We ran r²SCAN on a (1 0 0) slab of Er6Cu2Al (space group Immm) and found that its surface energy per unit area is 1.27 J/m2.
We ran r2SCAN+rVV10 on Rb4NaCuO3 (space group Immm) and found that its net magnetization is 0.00 Bohr magnetons per atom.
When fergusonite-type neodymium tantalate is calculated with r²SCAN, the shear modulus μ is 68 GPa and the Young modulus is 177 GPa.
We ran r2SCAN+rVV10 on Hf2TeS3 (space group R-3m) and found that its heat of formation is -1.57 eV per atom.
We ran r2SCAN+rVV10 on Mn4VS5 (space group I4/m) and found that its K0 is 88 GPa.
We ran RPBE on a (1 0 2) slab of Li2NiZnSb2 (space group I-42d) and found that its RPBE ΔE_ads(*H) is -0.10 eV.
When CuIn31P31I (space group R3m) is calculated with PBEsol, the heat of formation is -0.20 eV per atom.
When Mn3Ni9Cd8In (space group Pm) is calculated with r²SCAN, the mean atomic volume is 16.6 Å³ per atom.
We ran r²SCAN on CuBSeS (space group Pna2_1) and found that its heat of formation is -0.30 eV per atom.
We ran PBEsol on Th3Te (space group Pbcm) and found that its shear modulus μ is 24 GPa and its Young modulus is 65 GPa.
We ran HSE06 on BaTm2O4 (space group Pnma) (remark: 4f levels left out) and found that its calculated smallest valence-to-conduction band separation at the same k-point is 4.81 eV and its calculated band gap including spin-orbit coupling is 4.79 eV.
We ran r2SCAN+rVV10 on the (010) surface of LiAgF4 (space group C2/c) and found that its IP is 9.09 eV.
When Hf13Mo3N16 (space group R3m) is calculated with a learned potential, on a structure that the potential relaxed and DFT didn't, the volume after relaxation with a machine-learning interatomic potential instead of DFT is 11.28 Å³ per atom, the ΔEf with both energy and relaxation from an ML potential instead of DFT is -1.595 eV per atom and the MLIP energy above competing phases (MLIP-relaxed structure, no DFT relaxation) is 60 meV atom⁻¹.
When LiSrSb (space group P6_3/mmc) is calculated with r²SCAN, the mean atomic volume is 28.2 Å³ per atom. When LiSrSb (Pnma) is measured, the volume is 27.29 Å³/atom (diffraction).
When AgMg2GaS4 (space group I-42m) is calculated with r2SCANh, the heat of formation is -1.18 eV per atom.
We ran r²SCAN on Ti39N41 (space group P-3m1) and found that its density is 5.34 g/cm^3, its decomposition energy (negative if stable) is 48 meV atom⁻¹, its E_coh is 6.60 eV per atom and its N(EF) is 0.40 per eV per atom.
When TlNiCo2S6 (space group P-31m) is calculated with r²SCAN, the mean atomic volume is 20.6 Å³ per atom.
When Cs2RuIr7Te16 (space group Pm) is calculated with r2SCAN+rVV10, the net magnetization is 0.00 Bohr magnetons per atom.
We ran HSE06 on MgWN2 (space group R3m) and found that its calculated band-gap energy is 1.67 eV.
When Sr3ZrSi2O9 (space group P-3m1) is calculated with r²SCAN, the density is 5.53 g/cm^3, the decomposition energy (negative if stable) is 159 meV atom⁻¹ and the E_coh is 6.29 eV per atom.
We ran r²SCAN on the (0001) surface of PbInGe4N7 (space group P31c) (remark: may be polar) and found that its surface energy per unit area is 1.49 J/m2.
When a neutral vacant O site in ordered CaHf0.5Ti0.5O3 (space group R3) (O-rich conditions) is calculated with r2SCAN+U, the formation energy is 6.66 eV.
When Na26ScNb7O32 (space group P1) is calculated with r²SCAN, the density is 3.75 g/cm^3, the decomposition energy (negative if stable) is 31 meV atom⁻¹ and the E_coh is 4.90 eV per atom.
When Au4GeAs7 (space group P1) is calculated with r²SCAN, the mean atomic volume is 22.4 Å³ per atom.